Benchmark for sodium beta-alumina (NaAl11O17)

Lattice constant c: calculated: PBE 22.79 Å; RPBE 22.97 Å; optB88-vdW 22.72 Å; r²SCANh 22.53 Å; r2SCAN 22.57 Å; HSE06 22.57 Å; AM05 22.67 Å; vdW-DF3-opt2 22.68 Å; LDA 22.41 Å; BEEF-vdW 22.81 Å; vdW-DF2 22.98 Å; PBE0 22.57 Å; PBEsol 22.63 Å; BLYP 22.91 Å | lab: 22.5 Å (D5_6); 22.626 Å (diaoyudaoite, single crystal)
Young's modulus: calculated: PBE0 196 GPa; vdW-DF-cx 183 GPa; HSE06+D3 195 GPa; r²SCANh 199 GPa; MS2 195 GPa; optB88-vdW 181 GPa; AM05 185 GPa; BEEF-vdW 177 GPa; LAK 198 GPa; r²SCAN0 206 GPa; rev-vdW-DF2 181 GPa; RPBE 174 GPa; revPBE+D3 180 GPa; HSE06 196 GPa | lab: 210 GPa (beta alumina, ceramic, nominal composition)
C66: calculated: PBE0 105 GPa; RPBE 89.1 GPa; AM05 97.7 GPa; revPBE+D3 98.4 GPa; revPBE 90.4 GPa; r²SCANh 109 GPa; LAK 107 GPa; vdW-DF3-opt2 99.3 GPa; PBE+D3 97.9 GPa; HSE06 105 GPa; vdW-DF-cx 99.1 GPa; optB86b-vdW 99.1 GPa; BEEF-vdW 93 GPa; MS2 104 GPa | lab: 108 GPa (beta alumina, single crystal, optical interferometry)
Volume: calculated: r²SCAN+rVV10 10.5 Å³/atom; rVV10 10.94 Å³/atom; BEEF-vdW 10.9 Å³/atom; rev-vdW-DF2 10.76 Å³/atom; HSE06+D3 10.32 Å³/atom; PBE 10.87 Å³/atom; vdW-DF2 11.17 Å³/atom; optB86b-vdW 10.74 Å³/atom; LDA 10.34 Å³/atom; PBEsol 10.64 Å³/atom; r2SCAN 10.54 Å³/atom; PBE0 10.53 Å³/atom; HSE06 10.53 Å³/atom; optB88-vdW 10.78 Å³/atom | lab: 10.53 Å³/atom (diffraction)
C12: calculated: optB86b-vdW 126 GPa; HSE06 136 GPa; RPBE 119 GPa; vdW-DF3-opt2 126 GPa; optB88-vdW 126 GPa; revPBE 120 GPa; LAK 135 GPa; AM05 127 GPa; PBE0 136 GPa; rev-vdW-DF2 125 GPa; rVV10 125 GPa; r²SCANh 138 GPa; r²SCAN0 142 GPa; vdW-DF-cx 126 GPa | lab: 143 GPa (beta alumina, single crystal, inelastic neutron scattering); 136 GPa (beta alumina, single crystal, optical interferometry)
Band gap: calculated: LAK 5.32 eV; PBE 4.50 eV; r²SCAN0 7.78 eV; PBEsol 4.58 eV; vdW-DF3-opt2 4.47 eV; PBE+D3 4.61 eV; HSE06 6.47 eV; r²SCANh 6.37 eV; BLYP 4.57 eV; r2SCAN 5.44 eV; SCAN 5.41 eV; LDA 4.73 eV; PBE0 7.23 eV; rev-vdW-DF2 4.48 eV | lab: 6.0 eV (β-alumina)
C44: calculated: vdW-DF3-opt2 37.4 GPa; AM05 40.4 GPa; BEEF-vdW 38.1 GPa; PBE0 41.6 GPa; rev-vdW-DF2 37.6 GPa; PBE+D3 36.8 GPa; r²SCANh 41.3 GPa; r²SCAN0 42.5 GPa; optB86b-vdW 37.5 GPa; HSE06 41.7 GPa; rVV10 35.4 GPa; revPBE 39.9 GPa; LAK 41.4 GPa; MS2 41.6 GPa | lab: 50 GPa (beta alumina, single crystal, inelastic neutron scattering); 45 GPa (beta alumina, single crystal, optical interferometry)
Poisson's ratio: calculated: MS2 0.303; BEEF-vdW 0.304; r²SCAN0 0.305; HSE06+D3 0.31; rVV10 0.309; HSE06 0.304; vdW-DF-cx 0.304; AM05 0.302; r²SCANh 0.305; PBE+D3 0.307; revPBE+D3 0.304; optB86b-vdW 0.306; PBE0 0.304; revPBE 0.297 | lab: 0.25 (beta alumina, ceramic, nominal composition)
Density: calculated: HSE06 3.22 g/cm³ | lab: 3.31 g/cm³ (β-Al2O3, hexagonal, 293 K); 3.24 g/cm³ (beta-alumina, 298 K); 3.21 g/cm³ (diaoyudaoite, single crystal, X-ray density from cell)
Bulk modulus: calculated: PBE0 166 GPa; rev-vdW-DF2 155 GPa; BEEF-vdW 151 GPa; rVV10 150 GPa; optB86b-vdW 156 GPa; PBE+D3 154 GPa; RPBE 143 GPa; HSE06+D3 171 GPa; revPBE 145 GPa; HSE06 166 GPa; MS2 165 GPa; revPBE+D3 153 GPa; optB88-vdW 155 GPa; LAK 166 GPa | lab: 150 GPa (β-Al2O3)